First-principles data

evGW0 from r2SCAN predicts that Sr6GaN5 in P63/mcm has a minimum direct band gap (evGW0) of 1.35 eV.
hybrid DFT (HSE06) predicts that Nd3NTe3 in Pnma (remark: 4f levels left out) has a calculated energy band gap of 1.15 eV.
DFT (r2SCAN) gives ScSe2 in C2/m a shear modulus μ of 28 GPa and a Young's modulus of 70 GPa.
DFT (r2SCAN) gives Ca3Al2O6 in I4/mmm a formation energy of -3.26 eV per atom. Experiment gives Ca3Al2O6 (Pa-3) a formation enthalpy of -3561 kJ/mol (298 K).
BSE on r2SCAN predicts that LaZn2PN4 in I-42m has a linear dichroism in N K-edge XAS of 1.27 Mb and a BSE depth of the lowest-energy N K-edge XAS peak below the CBM of -0.2 eV.
r2SCAN+rVV10 predicts that CaZn2P2 in P-3m1 has a mean atomic volume of 18.8 Å^3/atom. In the lab, CaZn2P2 (P-3m1) shows a volume of 19.31 Å³/atom (diffraction).
perturbation theory (r2SCAN) predicts that ordered ZnTe0.5Se0.5 in I-42d has an electronic dielectric constant supplied to AMSET of 7.2.
DFT (r2SCAN) gives Hf3SnO8 in P1 a r2SCAN starting-point direct band gap of 4.35 eV.
Meep, on r2SCAN+U with the gap of HSE06 predicts that Sr2GaTaO6 in I4/m has a wire-grid polarisation extinction ratio for 193 nm light of 18.1 dB and a wire-grid polarizer transmittance at 193 nm of 10 %.
DFT (r2SCAN) predicts that Ca3ZnO in Imma has a ρ_calc of 3.03 g/cm^3, an energy above the convex hull of competing phases of 51 meV per atom, a cohesion energy of 3.45 eV per atom and a D(EF) of 0.54 per eV per atom.
r2SCAN+rVV10 predicts that CuIn2AsTe2 in Cc has a net spin moment of 0.00 μ_B/atom.
DFT (r2SCAN) gives Dy3Pt5Ga6 in Pmmn a mean atomic volume of 17.8 Å^3/atom.
hybrid DFT (HSE06) predicts that zinc-blende BeTe (temperature: 300) has a HSE06 lattice thermal conductivity κ_lat in the c direction at 300 K from the phonon Boltzmann equation of 87.15 W/m·K.
DFT (r2SCAN) predicts that Ca3Pd7Si4 in C2/m has a ρ_calc of 6.77 g/cm^3, an energy above the convex hull of competing phases of 42 meV per atom, a cohesion energy of 4.62 eV per atom and a D(EF) of 0.43 per eV per atom.
DFT (r2SCAN) predicts that the (10-11) surface of Ti2GaC MAX phase in P63/mmc has a surface energy γ of 2.22 J/m^2.
DFT (r2SCAN) gives SrCa2Rh in Cmcm a bulk modulus of 25 GPa.
Boltzmann equation in r2SCAN, with La's mass set to 175 predicts that La2Sn2O7 in Fd-3m (temperature: 300, mass of: La, mass: 175.0) has a share of κ_lat due to interband phonon tunnelling at 300 K (r2SCAN, Boltzmann equation, mass substitution on one element) of 6.06 %, a 4-phonon to total scattering rate ratio τ_4ph⁻¹/τ_tot⁻¹ for heat-carrying modes with one element's mass rescaled (phonon BTE, r2SCAN, 300 K) of 6.5 %, a phonon mean free path at 50% cumulative lattice thermal conductivity at 300 K (BTE, r2SCAN, one element's mass changed) of 108.8 nm, an a-axis lattice thermal conductivity κ_lat at 300 K with mass substitution on one element (r2SCAN, phonon BTE) of 6.94 W/m·K, a b-axis lattice thermal conductivity at 300 K (BTE, r2SCAN) with the atomic mass of one element changed of 6.94 W/m·K and a c-axis lattice thermal conductivity at 300 K from the Boltzmann transport equation in r2SCAN with the atomic mass of one element altered of 6.94 W/m·K.
DFT (r2SCAN) predicts that TiNb2C in Cmmm has a ρ_calc of 6.75 g/cm^3, an energy above the convex hull of competing phases of 161 meV per atom, a cohesion energy of 6.65 eV per atom and a D(EF) of 0.61 per eV per atom.
r2SCAN+rVV10 predicts that a (011)-oriented Ba2Pd2Sn surface in Immm has a workfunction of 2.27 eV.
DFT (r2SCAN) predicts that a (112)-oriented Be2PbSiP4 surface in I-4 (remark: may be polar) has a surface energy γ of 0.96 J/m^2.
r2SCAN+rVV10 predicts that guanajuatite (Bi2Se3) has a shear modulus μ of 14 GPa and a Young's modulus of 36 GPa. In the lab, Bi2Se3 (R-3m) shows a Young's modulus of 70 GPa (360 nm film on c-plane sapphire, nanoindentation).
DFT (r2SCAN) predicts that RaAs8 in P-1 has a formation energy of -0.34 eV per atom.
r2SCAN+DMFT at 600 K with a fixed double counting gives Co3Zn5 in P4/mmm (remark: with mostly assumed scattering) an electronic thermal conductivity κe in the paramagnetic state at 600 K from DMFT of 30.5 W/m·K.
DFT (r2SCAN) predicts that Mn24Al5 in I-43m has a formation energy of -0.05 eV per atom.